{"compound": "HfSSe3Zr", "space_group": "P3m1, no. 156", "system": "ε_biaxial = +0.75%, strain plane (0001)", "method": "PBE+D3(BJ)", "lattice constant a [Å]": 3.728, "lattice constant c [Å]": 11.92}
{"compound": "C3NbTaTi", "space_group": "P-3m1, no. 164", "system": "substitutional Sc on the Ta site (ScTa) (site 2 of 2), doped with 16.7% scandium", "method": "PBEsol", "lattice constant a [Å]": 3.118, "lattice constant c [Å]": 15.22, "mean distance from the doped site to its 6 nearest neighbours [Å]": 2.236, "change in volume per atom [%]": 0.275}
{"compound": "orthorhombic PdSi", "method": "PBEsol", "lattice constant a [Å]": 5.544, "lattice constant b [Å]": 3.451, "lattice constant c [Å]": 6.075, "density [g/cm³]": 7.686, "mean distance to the nearest neighbour [Å]": 2.428, "mean distance from Si to its 8 nearest neighbours [Å]": 2.565, "expt.": "a = 5.65, b = 3.4, c = 6.15 Å (powder, X-ray diffraction, on the paper's own axes), density 7.693 g/cm³ (MnP type, X-ray density)"}
{"compound": "N3NbTi2", "space_group": "I4/mmm, no. 139", "method": "PBEsol", "lattice constant a [Å]": 3.024, "lattice constant c [Å]": 12.79, "density [g/cm³]": 6.550, "mean distance to the nearest neighbour [Å]": 2.093, "shortest distance between two atoms [Å]": 2.070}
{"compound": "C3Ge2Si5", "space_group": "Imm2, no. 44", "method": "PBEsol", "lattice constant a [Å]": 3.262, "lattice constant b [Å]": 17.13, "lattice constant c [Å]": 4.948}
{"compound": "GaIn3Se2Te2", "space_group": "P3m1, no. 156", "method": "PBE+D3(BJ)", "lattice constant a [Å]": 4.123, "lattice constant c [Å]": 16.73}
{"compound": "CuO4Sn3", "space_group": "P4mm, no. 99", "method": "PBE+D3(BJ)", "lattice constant a [Å]": 3.839, "lattice constant c [Å]": 8.839}
{"compound": "α-Ga4GeO8", "space_group": "C2/m, no. 12", "system": "substitutional Pb on the Ga site (PbGa) (6-fold site), doped with 12.5% lead", "method": "r²SCAN", "lattice constant a [Å]": 12.56, "lattice constant b [Å]": 3.078, "lattice constant c [Å]": 9.605, "mean distance from the doped site to its 6 nearest neighbours [Å]": 2.264, "change in volume per atom [%]": 6.294}